Computed values

PBE gives ZrNb3Si4 (zirconium niobium silicide) in Pm, No. 6 (under 2 GPa pressure) an electronic density of states near the Fermi level (within about 0.2 eV) of 0.535 states/eV per atom. PBEsol+SOC gives a sheet of TiReS3Se an electronic density of states near the Fermi level (within about 0.2 eV) of 0.324 states/eV per atom. PBE gives SnSi3 (tin silicide) in P3m1, No. 156 (fixed GeSi3 cell) an electronic density of states near the Fermi level (within about 0.2 eV) of 0.110 states/eV per atom. rSCAN gives rock-salt CrN in Fm-3m (remark: not the ground state) an electronic density of states near the Fermi level (within about 0.2 eV) of 0.617 states/eV per atom, an avg. Fermi velocity vF of 2.370 10⁵ m/s, a DOS spin polarization near EF of 77.14 % and a maximum local spin moment of 2.572 μB. Experiment gives it an ordered moment of 2.4 μB (for Cr, in the orthorhombic phase below the Néel point, by neutron diffraction). SCAN predicts that WMoCo2 in Cmmm has an electronic density of states near the Fermi level (within about 0.2 eV) of 0.494 states/eV per atom and an avg. Fermi velocity vF of 5.788 10⁵ m/s. PBEsol predicts that vanadium monosulfide in P-6m2, No. 187 has an electronic density of states near the Fermi level (within about 0.2 eV) of 0.734 states/eV per atom and an avg. Fermi velocity vF of 3.567 10⁵ m/s. r2SCAN gives BaFe2HfO6 (barium iron hafnium oxide) in P4/mmm, No. 123 an electronic density of states near the Fermi level (within about 0.2 eV) of 0.418 states/eV per atom, a DOS spin polarization near EF of -46.33 % and a maximum local spin moment of 2.690 μB. PBEsol gives TaSnS3Se in P3m1, No. 156 an electronic density of states near the Fermi level (within about 0.2 eV) of 0.337 states/eV per atom. revPBE gives RuFeNiAl in F-43m (+1.6% uniaxial strain along [111]) an electronic density of states near the Fermi level (within about 0.2 eV) of 0.753 states/eV per atom, an avg. Fermi velocity vF of 2.479 10⁵ m/s, a DOS spin polarization near EF of -62.22 % and a maximum local spin moment of 2.974 μB. LAK predicts that WMoN2 (tungsten molybdenum nitride) in Pmc21, No. 26 has an electronic density of states near the Fermi level (within about 0.2 eV) of 0.329 states/eV per atom. PW91 gives IrNiSi2 (iridium nickel silicide) in Pmc21, No. 26 an electronic density of states near the Fermi level (within about 0.2 eV) of 0.340 states/eV per atom. PBE gives magnesium peroxide in P42/mnm, No. 136 an electronic density of states near the Fermi level (within about 0.2 eV) of 1.641 states/eV per atom and an E − E(R-3m) of 790.0 meV per atom.